Ag3LaGa2O6 (C2/m); SevenNet-0 (machine-learned potential); V/N: 14.6 Å3/atom
Sr2ScPd7P3 (I-4m2), neutral phosphorus-site vacancy (5-fold site), 26-atom host supercell, chemical potentials taken from the elemental phases; r2SCAN; formation energy E_f: 2.54 eV
VNbO4(0 0 1) surface (I4_1/a), 12.6 Å slab; HISS; IP: 7.09 eV
Pb7S5SeTe (Imm2), neutral selenium self-interstitial, 28-site supercell; HSE06 (remark: doubtful: the cell may not be fully relaxed); theoretical energy gap between occupied and unoccupied states: 0.000 eV
CoNi2(0 0 1) surface (C2/c), 12.0 Å slab; HSE06 (remark: doubtful: it includes the strain energy of another functional's geometry); E_surf: 1.68 J/m2
UBiTe (P4/nmm), (100) surface, 4.3 Å film; r2SCAN; DOS near EF (about ±0.2 eV): 0.436 states/eV per atom; spin polarization near EF: 85.44 %; maximum local spin moment: 2.775 μB
UAs (Fm-3m), (001) surface, 11.4 Å film; MACE-MPA-0 (machine-learned potential); E_surf: 0.93 J/m2
ordered Sn0.125Ge0.75Si0.125 (Amm2), neutral silicon-on-germanium antisite defect (site 2 of 4), 32-atom host supercell, chemical potentials taken from the elemental phases; PET-OMat-S (machine-learned potential); formation energy E_f: 0.09 eV
WMo3ReS10 (Cm), 2D sheet, 2-layer-thick film; r2SCAN+D3(BJ)-ATM; DOS near EF (about ±0.2 eV): 0.285 states/eV per atom
SnZrCl6 (R-3), aluminum replacing tin, 1 of 4 replaced; PBEsol (remark: doubtful); total spin moment per cell: 0.500 μB; maximum local spin moment: 0.082 μB
LaGaSe2 (Pmc2_1); HSE06; V/N: 24.8 Å3/atom
Hf2MnRh (Fm-3m), (110) surface, 6.7 Å film; EV93; net magnetization: 0.38 Bohr magnetons per atom
Cs4CaF5(0 0 1) surface (I4/m), 9.0 Å slab; GAM; DOS near EF (about ±0.2 eV): 0.271 states/eV per atom
FeSi2 (P4/mmm), (101) surface, 9.5 Å film; r2SCAN; DOS near EF (about ±0.2 eV): 0.284 states/eV per atom
Cs4RuO4(0 1 0) surface (C2/m), 13.2 Å slab; PBEsol; maximum local spin moment: 1.038 μB
In3Se2 (Fdd2); HSE06; DOS near EF (about ±0.2 eV): 0.148 states/eV per atom
VMo2, (010) film, about 11 Å thick ({110} on the underlying cubic axes), with Nb for the outermost V; rMS-RPBEl; work function φ: 4.42 eV
Sn2TiS4Se2 (C2/m); rVV10; formation energy: -0.66 eV/atom
PuIr2Si2 (P4/nmm), (100) surface, 8.2 Å film; rVV10 (remark: not the ground state); work function φ: 4.44 eV
ordered ZnTe0.75Se0.25 (R-3m); LDA; me*: 0.17 mₑ
Au3In4Sb2 (P3m1), nickel replacing gold (next to 7 In and 1 Sb), 1 of 12 replaced; r2SCAN+rVV10; substitution energy E_sub: 0.03 eV
shortite Na2Ca2C3O9, chlorine replacing oxygen (site 3 of 4), 5.56% Cl doping; mTASK; total spin moment per cell: 1 μB; maximum local spin moment: 0.351 μB
AgNiTe2 (R-3m), lead replacing silver, 1 of 7 replaced; r2SCAN; DOS near EF (about ±0.4 eV): 0.566 states/eV per atom
K2NiF4-type Ba2ZrO4, lead replacing zirconium, 1 of 5 replaced; TM (remark: doubtful: it includes the strain energy of another functional's geometry); substitution energy E_sub: 7.56 eV
CoPd2Ni5 (C2/m); PBEsol; V/N: 11.7 Å3/atom
AlNbC2(10-10) surface (R-3m), 9.0 Å slab; r2SCAN; DOS near EF (about ±0.2 eV): 0.308 states/eV per atom
Ba2HfSe4 (P2_1/m); DD-RSH-CAM; theoretical largest energy gap near the Fermi level: 3.703 eV; theoretical energy gap between occupied and unoccupied states: 3.703 eV
Nb5S2 (P-1), neutral niobium-site vacancy (4-fold site), 28-site supercell, μ_S at the S-rich limit; HSE06 (remark: doubtful: it includes the strain energy of another functional's geometry); formation energy E_f: 0.98 eV
ZnSnPSb (I2_12_12_1), lead replacing tin, 1 of 8 replaced; WC (remark: doubtful: it includes the strain energy of another functional's geometry); substitution energy E_sub: 0.62 eV
beta-InSe (P63/mmc), Nb substituting for Se, 1 in 16; r2SCAN+rVV10; theoretical largest energy gap near the Fermi level: 0.209 eV; theoretical energy gap between occupied and unoccupied states: 0.209 eV; vs lab value: undoped InSe (P63/mmc): band gap = 1.34 eV (single crystal, 17 K, optical absorption edge)
ordered Mg0.5Zn0.5SiO3 (C2/c); SevenNet-l3i5 (machine-learned potential); formation energy: -2.52 eV/atom
La2Au2Ga(1 0 0) surface (P4/mbm), 15.7 Å slab; HSE06 (remark: doubtful: it includes the strain energy of another functional's geometry); E_surf: 0.99 J/m2